{"formula": "monoclinic ScAlSi2O7", "sg": "C2", "xc": "DFT (PBE)", "remark": "doubtful", "harmonic mean of the directional hole effective masses [m₀]": 2.696}
{"formula": "trigonal ordered Sn0.5Si0.5S2", "sg": "P3m1", "xc": "r2SCAN+D3(BJ)", "conduction-band effective mass [m₀]": 0.45}
{"formula": "MgZn3O4", "sg": "P3m1", "case": "+1% biaxial strain in the (0001) plane, other dimensions held", "xc": "HSE06@PBE", "calculated bandgap [eV]": 2.95, "experiment": "Mg0.25Zn0.75O (alloy, wurtzite, P63mc): band gap 3.8 eV (film, 300 K, optical absorption)"}
{"formula": "trigonal Ca2NF", "sg": "P-3m1", "xc": "GW (G₀W₀@PBE)", "calculated E_g (direct) [eV]": 2.435}
{"formula": "InOCl", "case": "two-dimensional structure, +2.4% biaxial strain in its plane", "xc": "DFT (PBE)", "strain energy [meV per atom]": 9.876, "average in-plane stress σ_2D (+ tensile, − compressive) [N/m]": 2.649}
{"formula": "monoclinic SnSi2O6", "sg": "C2", "case": "-2.4% biaxial strain in the (010) plane", "xc": "MACE-MPA-0 (machine-learned potential)", "strain energy [meV per atom]": 5.218, "average of the two in-plane principal stresses (tension taken as positive) [GPa]": -2.443}
{"formula": "MnGa4", "sg": "Im-3m", "case": "-3% uniaxial strain along [110], other dimensions held", "xc": "DFT (PBE)", "remark": "doubtful", "DOS within ~0.4 eV of E_F [states/eV per atom]": 0.355}
{"formula": "tetragonal CoSrAsO2", "sg": "P4/mmm", "xc": "SCAN", "DOS within ~0.2 eV of E_F [states/eV per atom]": 0.610, "spin polarisation near the Fermi level [%]": -15.87, "largest single-site spin moment (m_max) [Bohr magnetons]": 1.895}
{"formula": "orthorhombic Ru3VZr2Si3", "sg": "Amm2", "xc": "PET-OMat-S (machine-learned potential)", "cell volume per atom [Å³/atom]": 15.3}
{"formula": "monoclinic ordered ZnS0.6Te0.4", "sg": "C2", "case": "+2% uniaxial strain along [010]", "xc": "DFT (PBEsol)", "largest S–ligand distance in the first coordination shell [Å]": 2.367, "mean transverse normal strain [%]": -0.717}
{"formula": "monoclinic ordered In0.25Ga0.25Al0.5P", "sg": "Pm", "case": "-0.75% uniaxial strain along [010]", "xc": "r2SCAN meta-GGA", "harmonic mean of the directional hole effective masses [m₀]": 0.399, "strain energy [meV per atom]": 0.515, "uniaxial stress (tension positive) [GPa]": -0.981}
{"formula": "tetragonal ordered Cd0.5Zn0.5SnO2", "sg": "P4mm", "xc": "AM05", "remark": "doubtful: it includes the strain energy of another functional's geometry", "ΔE_f [eV per atom]": -1.10}
{"formula": "monoclinic NiPt2CoSi4", "sg": "Pm", "xc": "MACE-MPA-0 (machine-learned potential)", "cell volume per atom [Å³/atom]": 13.6}
{"formula": "hexagonal GaBNP", "sg": "P-6m2", "case": "+1.2% biaxial strain in the (0001) plane", "xc": "PBE+D3(BJ)", "out-of-plane strain ε_⊥ for the (0001) orientation [%]": -0.029}
{"formula": "tetragonal In2BAlN4", "sg": "I-4", "xc": "DFT (PBEsol)", "harmonic mean of the directional hole effective masses [m₀]": 1.065}
{"formula": "cubic ordered Ge0.125Sn0.875", "sg": "P-43m", "xc": "PET-OMAD-S (machine-learned potential)", "lowest optical phonon frequency at Γ (imaginary shown as negative) [cm^-1]": 32.83}